When LuYNi2In (010) [Amm2] (5.7 Å thick) is calculated with DFT (PBEsol), the calculated band-gap energy is 0.0 eV.
When cubic SZO [Pm-3m] is calculated with HSE06 hybrid DFT, the calculated band-gap energy is 4.8 eV.
When the (100) surface of In3GaTe2Se2 [C2] (8.1 Å film) is calculated with HSE06 hybrid DFT (remark: doubtful: the cells may differ in a second way, such as a distortion that only some of them made, so their differences needn't come from the stated change), the calculated band-gap energy is 0.9 eV.
When ordered Hf0.5Ti0.5O2 (001) [P2/c] (10.3 Å thick) is calculated with HSEsol, the calculated band-gap energy is 3.8 eV. Measurements on Hf0.5Ti0.5O2 (orthorhombic, Pbcn) find an optical gap of 3.42 eV (film, annealed, indirect allowed transition, XPS Hf:Ti 0.38:0.62, optical absorption).
When Sr6N2BiSb [Fm-3m] is calculated with r2SCAN meta-GGA, the calculated band-gap energy is 0.6 eV.
We ran HSE06 hybrid DFT on a sheet of MoSeTe [P63mc] (1 layer) and found that its calculated band-gap energy is 1.9 eV.
We ran DFT (PBEsol) on L10 MgIn and found that its calculated band-gap energy is 0.0 eV.
We ran HSE06 hybrid DFT on the (11-20) surface of CuPt-ordered GaInAs2 [R3m] (8.3 Å film) and found that its calculated band-gap energy is 1.7 eV. Experimentally, Ga0.5In0.5As (alloy) has a band gap of 0.8 eV (polycrystal, 100 K, direct, n = 5e16 to 2.5e18 cm-3, photoconductivity).
When B20 ruthenium monosilicide (001) (9.5 Å thick) is calculated with DFT (PBEsol), the calculated band-gap energy is 0.0 eV. Measurements on bulk RuSi (P213) find a band gap of 0.26 eV (electrical transport).
We ran HSE06 hybrid DFT on ZnCdIn2Al2O8 [Imm2] and found that its calculated band-gap energy is 3.4 eV.
We ran HSE06@PBE on Sn2GeSeTe2 [P3m1] and found that its calculated band-gap energy is 0.5 eV.
When Mo [Im-3m] is calculated with r²SCAN+D3(BJ)-ATM, the calculated band-gap energy is 0.0 eV. Experiment gives it a band gap of 0 eV (a metal, no gap).
We ran HSE06@PBE on the (001) surface of high-temperature clinoenstatite (magnesium metasilicate) [C2/c] (4.9 Å thick) and found that its calculated band-gap energy is 5.1 eV. As measured, bulk MgSiO3 (enstatite, Pbca) has a band gap of 8.8 eV (300 K, normal-incidence specular reflectance).
When sodalite-type magnesium oxide (001) (3.8 Å thick) is calculated with DFT (PBE), the calculated band-gap energy is 0.0 eV. Experiment gives bulk MgO (phase not stated) a band gap of 7.8 eV (bulk value, approximate).
We ran PBE0@PBE on BaCdAsF [P4/nmm] and found that its calculated band-gap energy is 2.4 eV.
When zinc-blende Si0.5Ge0.5 is calculated with GFN1-xTB (tight binding), the calculated band-gap energy is 0.3 eV. Experimentally, Si0.5Ge0.5 (alloy, amorphous) has an optical gap of 1.45 eV (film, hydrogenated a-Si,Ge:H, about 50 at.% Ge, glow discharge, Tauc plot).
We ran r2SCAN meta-GGA on a nanosheet of Ge3H (Br-terminated in place of the outermost H) and found that its calculated band-gap energy is 0.2 eV.
We ran DFT (PBEsol) on a sheet of Ta3Br8 and found that its calculated band-gap energy is 0.0 eV.
We ran RPBE on beta-tin (110) [I41/amd] (16.5 Å thick) and found that its calculated band-gap energy is 0.0 eV. When bulk Sn (I41/amd) is measured, the band gap is 0 eV (a metal, no gap).
When Ruddlesden–Popper Cs2CdCl4 [I4/mmm] is calculated with rSCAN, the calculated band-gap energy is 3.6 eV. When Cs2CdCl4 (Ruddlesden-Popper n=1, I4/mmm) is measured, the optical gap is 4.91 eV (nanostructure, 11 nm, diffuse reflectance UV-vis).
When a sheet of WS2 [P63/mmc] (1 layer) is calculated with vdW-DF, the calculated band-gap energy is 1.6 eV. When WS2 (P63/mmc) is measured, the optical gap is 2.09 eV (film, 1 layer, 0 K, A exciton in transmission).
We ran r²SCAN+D3(BJ) on ordered LiCl0.75Br0.25 (11-20) [R-3m] (9.3 Å thick) and found that its calculated band-gap energy is 5.3 eV.
We ran RPBE+D3 on Li2Sn5 (100) [P4/mbm] (5.1 Å thick) and found that its calculated band-gap energy is 0.0 eV.
We ran DFT (PBEsol) on Na2HgSn (110) [F-43m] (5.1 Å thick) and found that its calculated band-gap energy is 0.0 eV.
We ran PBE0@PBE on ordered Mg0.5Cd0.5Te [P3m1] and found that its calculated band-gap energy is 2.8 eV.
When ordered Ta0.5Nb0.5NBr [P3m1] is calculated with DFT-LDA, the calculated band-gap energy is 0.0 eV.
When a film, in (11-20) orientation, of caesium oxide (thickness ~8 Å, Rb replacing the outermost Cs atoms) is calculated with HSE06@PBE, the calculated band-gap energy is 1.6 eV.
We ran DFT (PBE) on rubidium fluorosilicate (110) [Fm-3m] (9.2 Å thick) and found that its calculated band-gap energy is 6.4 eV.
When ordered Ta0.5Nb0.5C (11-20) [P-6m2] (7.3 Å thick) is calculated with DFT (PBE), the calculated band-gap energy is 0.0 eV.
When the (110) surface of NiCuZn2 [Pmmm] (6.3 Å film) is calculated with vdW-DF-C09, the calculated band-gap energy is 0.0 eV.
When InGaN2 [P3m1] is calculated with RPBE, the calculated band-gap energy is 0.5 eV. Experiment gives In0.5Ga0.5N (alloy, wurtzite, P63mc) a band gap of 1.75 eV (film, 295 K, optical absorption).
We ran HSE03 on chalcopyrite copper indium sulfide (110) (9.7 Å thick) and found that its calculated band-gap energy is 1.5 eV. As measured, bulk CuInS2 (chalcopyrite, I-42d) has a band gap of 1.55 eV.